Calculated properties

crystal & symmetry & system & functional & remark & result & expt. \\
\hline
SnMg$_2$S$_3$ & Immm & - & PBE & - & hole mass (harmonic mean over directions) 0.255 m_e & - \\
Pd3TeSe5 & P31m & - & PET-MAD-S 1.6 (machine-learned potential) & - & volume 21.4 Å³/atom & - \\
beta-PdBi & - & - & PBE & - & formation energy -0.29 eV/atom & - \\
rhombohedral KIO3 & R3m & started as R3m & r²SCAN & doubtful & formation energy -1.10 eV/atom & KIO3 (P1): formation enthalpy -508.2 kJ/mol (298 K) \\
Ge$_9$Sn & R3m & - & PET-MAD-S 1.6 (machine-learned potential) & - & elastic constant C44 29.66 GPa; Poisson's ratio (Hill average) 0.261; Vickers hardness (empirical estimate) 4.893 GPa; longitudinal speed of sound in a polycrystal 4.350 km/s; transverse speed of sound in a polycrystal 2.474 km/s; elastic Debye temperature 283.0 K & - \\
NbTiN$_2$ & P321 & - & PBEsol & - & formation energy -1.48 eV/atom & - \\
ZrHfSr$_2$O$_6$ & Amm2 & at 4 GPa & PBE & - & volume 14.0 Å³/atom & - \\
antimony & Pm$\bar{3}$m & - & PBEsol & - & volume 28.7 Å³/atom & volume 31.55 Å³/atom (diffraction) \\
WTaCN & Cm & +4.5% uniaxial strain along [010] & PBE & doubtful: it includes the strain energy of another functional's geometry & energy relative to the unstrained cell 22.87 meV/atom & - \\
KYAg10 & P6/mmm & - & vdW-DF & - & density of states within about 0.4 eV of the Fermi level 0.411 states/eV per atom & - \\
VSi & Pnma & - & r²SCAN & - & density of states within about 0.2 eV of the Fermi level 0.757 states/eV per atom & - \\
HfV3Si4 & Pmm2 & +2% biaxial strain in the (100) plane, other dimensions held & PBE & - & density of states within about 0.2 eV of the Fermi level 0.675 states/eV per atom; energy relative to the unstrained cell 11.02 meV/atom; mean in-plane stress, positive in tension 5.661 GPa & - \\
TiSiGe & C2/m & +2.4% biaxial strain in the (001) plane & PET-OMat-S (machine-learned potential) & - & volume 15.8 Å³/atom & - \\
La3Si2 & P4/mbm & - & SCAN & - & volume 28.0 Å³/atom & - \\
Co$_5$RuTaTi & Pmm2 & - & r²SCAN & - & density of states within about 0.2 eV of the Fermi level 0.963 states/eV per atom & - \\
bismuth telluride & R$\bar{3}$m & - & PBE+D3(BJ) & - & lattice constant a 4.383 Å; lattice constant c 30.14 Å; density 7.956 g/cm³; mean distance to the nearest neighbour 3.102 Å; shortest distance from Te to its first shell of neighbours 3.069 Å; longest distance from Te to its first shell of neighbours 3.237 Å & a = 4.383, c = 30.487 Å (293 K, maximum-melting composition, slightly Bi-rich), density 7.73 g/cm³ (298 K) \\
NaCl-type gallium arsenide & - & - & PBEsol & - & bulk modulus 86 GPa & GaAs (F-43m): bulk modulus 76.9 GPa (extrapolated to 0 K) \\
ZnK4As2 & R-3m, #166 & - & PBE & - & volume 37.5 Å³/atom & volume 36.67 Å³/atom (293 K, diffraction) \\
VGeSi & F222 & - & LDA & - & density of states within about 0.2 eV of the Fermi level 0.600 states/eV per atom & - \\
thallium hexachlorostannate & Fm$\bar{3}$m & - & r²SCAN & doubtful & hole mass (harmonic mean over directions) 1.589 m_e & - \\
Co$_2$Cu$_3$AgSb$_2$ & R3m & - & MACE-MPA-0 (machine-learned potential) & - & formation energy 0.18 eV/atom & - \\
As$_4$S$_4$TeSe & Imm2 & -1.5% uniaxial strain along [100] & HSE06@PBE & - & theoretical smallest direct gap 2.238 eV & - \\
Bi$_2$MnTe$_4$ & - & sheet, +3% biaxial strain in its plane & PBEsol & - & largest spin moment on one atom 4.194 μB; energy relative to the unstrained cell 11.17 meV/atom; mean in-plane stress, positive in tension 2.586 N/m & - \\
AlGaIn4Sb6 & P3m1, #156 & - & PET-OMAD-S (machine-learned potential) & - & elastic constant C44 18.42 GPa; Poisson's ratio (Hill average) 0.290; Vickers hardness (empirical estimate) 3.229 GPa; longitudinal speed of sound in a polycrystal 3.637 km/s; transverse speed of sound in a polycrystal 1.980 km/s; elastic Debye temperature 205.8 K & - \\
Na$_4$H$_3$F & P4/mmm & +2.25% shear strain between [110] and [001] & PBEsol0 & - & theoretical band gap 5.68 eV & - \\
ZrNbGe$_2$O$_8$ & P$\bar{4}$m2 & at 6 GPa & PBEsol & - & change in volume -3.469 % & - \\
magnesium tin nitride & P3m1 & - & r2SCAN+rVV10 & - & lowest optical phonon at the zone centre (negative if imaginary) 133.8 cm⁻¹ & - \\
zhangpeishanite (BaFCl) & - & at 1.5 GPa & r²SCAN & - & volume 22.6 Å³/atom & BaFCl (P4/nmm) at ambient pressure: volume 23.25 Å³/atom (diffraction) \\
Bi4Te3Se3 & - & sheet, +2.25% biaxial strain in its plane & PBE & - & ionization energy 5.73 eV & - \\
MgAg & Pm-3m & on the lattice of YAg & PBEsol & - & density of states within about 0.2 eV of the Fermi level 0.331 states/eV per atom; mean Fermi velocity 12.75 10⁵ m/s; shear modulus (Hill average) 11.95 GPa; Young's modulus (Hill average) 28.19 GPa; elastic constant C11 21.50 GPa; elastic constant C12 11.27 GPa & - \\
MnPtCoFe$_5$ & P4/mmm & - & SevenNet-0 (machine-learned potential) & without LO-TO splitting & highest zone-center phonon frequency 254 cm-1 & - \\
ordered InGa0.5Al0.5O3 & #146 & +1.5% [0001] uniaxial strain & MACE-MPA-0 (machine-learned potential) & - & volume 11.2 Å³/atom & - \\